Q: What does r2SCAN give for BaCa₂O₃ (Immm, no. 71)?
A: The calculated band-gap energy is 2.88 eV.

Q: What does optB86b-vdW give for ruthenium metal (Cmcm, no. 63)?
A: The average DOS within approximately ±0.4 eV of the Fermi level is 0.827 states/eV per atom.

Q: What does LAK give for Ti₂MoCr (Fm-3m, no. 225) (remark: not the ground state; doubtful: it includes the strain energy of another functional's geometry)?
A: The ΔEf is 0.00 eV per atom.

Task: estimate the HISS result for SrMgS₂O₈ (R-3, no. 148) ((0001)-plane biaxial strain: -1.5%).
Answer: calculated band-gap energy 9.56 eV

Q: What does PBEsol give for Mg₅Li (P-62m, no. 189) (in the Mg₅Zn lattice)?
A: The basal-plane resistivity due to electron-phonon scattering at 300 K is 5.882 μΩ cm, the phonon contribution to the c-axis resistivity at 300 K is 4.851 μΩ cm, the total EPC strength λ is 0.207 and the electronic mean free path ℓ at 300 K is 24.46 nm.

Q: What does r2SCAN give for InAl2BP4 (Amm2)?
A: The ΔEf is -0.32 eV per atom.

Task: estimate the MACE-MPA-0 (machine-learned potential) result for ScTl₂InCl₆ (R3, no. 146).
Answer: Hill shear modulus 4.96 GPa, Young's modulus (Voigt–Reuss–Hill average) 13.38 GPa, elastic constant C11 25.41 GPa, elastic constant C12 16.54 GPa, elastic constant C13 10.81 GPa and elastic constant C33 14.70 GPa

Task: estimate the TM result for Ru₃Al (Fm-3m, no. 225).
Answer: atomic volume 13.7 Å³ per atom

Q: What does PBEsol give for RbScO₂ (P4/nmm, no. 129) (at 3 GPa)?
A: The frequency of the lowest Γ-point optical mode (negative values denote imaginary frequencies) is 75.25 cm-1, the direction-averaged optical dielectric constant is 3.426, the orientationally averaged refractive index in the long-wavelength limit is 1.851 and the optical birefringence (extraordinary minus ordinary) is 0.066.

Task: estimate the PBEsol result for Ga₃SiCN₃ (Pm, no. 6).
Answer: frequency of the lowest Γ-point optical mode (negative values denote imaginary frequencies) 141.4 cm-1, direction-averaged optical dielectric constant 6.072 and orientationally averaged refractive index in the long-wavelength limit 2.464

Q: What does SevenNet-0 (machine-learned potential) give for Ta₃Co₅ (Cmmm, no. 65) (remark: doubtful: it relaxed to a cell whose proportions differ from the given one's by over 8%)?
A: The Hill shear modulus is 42.11 GPa, the Young's modulus (Voigt–Reuss–Hill average) is 118.2 GPa, the largest normal-mode wavenumber at the simulation cell's Brillouin-zone center is 183.8 cm-1, the ν (Hill average) is 0.404, the longitudinal wave velocity of the polycrystalline aggregate is 4.441 km/s and the transverse sound velocity vt of the polycrystalline aggregate is 1.783 km/s.

Q: What does PBEsol give for NbMnFe (Imma)?
A: The atomic volume is 12.5 Å³ per atom.

Experimentally, LaVO4 (P21/c) has a volume of 13.91 Å³/atom (diffraction).
Task: estimate the AM05 result for tetragonal LaVO4 (I41/amd).
Answer: atomic volume 15.2 Å³ per atom

Task: estimate the HSE06 result for Sr₄IrAu (P4/mmm, no. 123).
Answer: atomic volume 34.6 Å³ per atom

Task: estimate the HSE06 result for LaMn₂Ge₂N (Cmmm, no. 65) ((001)-plane biaxial strain: +2%).
Answer: atomic volume 17.4 Å³ per atom

Q: What does PET-OMat-S (machine-learned potential) give for V₃Fe (Pm-3n, no. 223) ((001)-plane biaxial strain: -2.25%)?
A: The E_strain is 18.50 meV atom⁻¹ and the average of the two in-plane principal stresses (tension taken as positive) is -10.87 GPa.

Q: What does r2SCAN give for AlSnS2 (I4/mcm)?
A: The cell parameter a is 7.918 Å, the c is 6.077 Å, the volumetric mass density is 3.658 g/cm3, the ⟨dNN⟩ is 2.461 Å and the average nearest-neighbor distance around S (CN = 2) is 2.279 Å.

Task: estimate the r2SCAN result for ZnInAlO₄ (Imma, no. 74).
Answer: frequency of the lowest Γ-point optical mode (negative values denote imaginary frequencies) 102.9 cm-1, lattice thermal conductivity at 300 K, averaged over x, y and z 13.38 W m-1 K-1 and orientation-averaged phonon thermal conductivity at 300 K for isotopically pure material 13.51 W m-1 K-1

In experiments on Ag2GeS3 (Cmc21), the optical gap is 2.04 eV (extrapolated as for an indirect gap, at an unstated temperature, by diffuse reflectance, on a polycrystalline sample).
Task: estimate the r2SCAN0 result for Ag₂GeS₃ (Cc, no. 9).
Answer: calculated band-gap energy 2.64 eV

Task: estimate the PBEsol+SOC result for CdSnN2 (I-42d).
Answer: frequency of the lowest Γ-point optical mode (negative values denote imaginary frequencies) 99.31 cm-1

Q: What does LDA give for ordered Ga₀.₇₅In₀.₂₅As₀.₅Sb₀.₅ (Pmm2, no. 25)?
A: The bulk elastic modulus is 59 GPa.

Q: What does LDA give for BeZn₃S₄ (P-43m, no. 215) (+0.8% [001] uniaxial strain) (remark: without LO-TO splitting)?
A: The top zone-centre optical mode is 521 cm-1.

Q: What does r2SCAN give for Ga2In3As3Sb2 (Imm2)?
A: The frequency of the lowest Γ-point optical mode (negative values denote imaginary frequencies) is 33.78 cm-1.

Task: estimate the PBEsol result for Na₂LaO₆I (R-3, no. 148).
Answer: frequency of the lowest Γ-point optical mode (negative values denote imaginary frequencies) 97.98 cm-1, direction-averaged optical dielectric constant 3.731, orientationally averaged refractive index in the long-wavelength limit 1.931 and optical birefringence (extraordinary minus ordinary) -0.005